DFT results

NaNbO2 (space group P63/mmc) / r²SCAN+rVV10 / V/N 10.8 Å³ per atom; vs lab value: volume 11.01 Å³/atom (diffraction)